{"formula": "orthorhombic HfZr2TiO8", "sg": "C222", "xc": "GGA-PBEsol", "mean atomic volume [Å³ per atom]": 13.4}
{"formula": "trigonal Hf2SSe3", "sg": "P3m1", "case": "-2% (0001) biaxial strain", "xc": "PBE+D3(BJ)", "mean atomic volume [Å³ per atom]": 22.8}
{"formula": "BiSbSeTe2", "sg": "P21/m", "case": "+2.4% uniaxial strain along [100]", "xc": "PBE+D3(BJ)", "mean atomic volume [Å³ per atom]": 31.0}
{"formula": "cubic Ti4C3N", "sg": "Pm-3m", "xc": "GGA-PBEsol", "mean atomic volume [Å³ per atom]": 9.7}
{"formula": "WTa5", "sg": "P2/m", "xc": "MACE-MPA-0 (machine-learned potential)", "mean atomic volume [Å³ per atom]": 17.8}
{"formula": "orthorhombic SnGeSi4", "sg": "Imm2", "case": "-0.75% (001) biaxial strain", "xc": "GFN1-xTB (tight binding)", "mean atomic volume [Å³ per atom]": 23.7}
{"formula": "tetragonal La2Co2O3Se2", "sg": "I4/mmm", "case": "non-spin-polarized", "xc": "LDA", "mean atomic volume [Å³ per atom]": 14.7, "observed": "La2Co2O3Se2 (I4/mmm): volume = 16.84 Å³/atom (300 K, diffraction)"}
{"formula": "trigonal ScGe2SbS5", "sg": "P3m1", "xc": "rev-vdW-DF2", "mean atomic volume [Å³ per atom]": 21.4}